| Formula | Symmetry | System | Theory | Result | lab value |
|---|---|---|---|---|---|
| LiSbTe2 | P-3m1 | -3% uniaxial strain along [0001] | PBEsol | cell volume per atom 27.0 Å³ per atom | - |
| tellurium-I | - | -1.5% uniaxial strain along [1-100] | PET-OMat-S+D3(BJ) (machine-learned potential) | cell volume per atom 32.6 Å³ per atom | unstrained Te (P3121): volume = 33.99 Å³/atom (diffraction) |
| InGaAlAs3 | P3m1 | - | LDA | modulus of rigidity (Hill average) 37.51 GPa; isotropic Young's modulus in the Voigt–Reuss–Hill (VRH) scheme 95.05 GPa; c11 123.1 GPa; c12 41.83 GPa; c13 36.20 GPa | - |
| Hg2 Mg4 S1 Se1 Te4 | C2, No. 5 | - | PET-OMat-S (machine-learned potential) | cell volume per atom 32.1 Å³ per atom | - |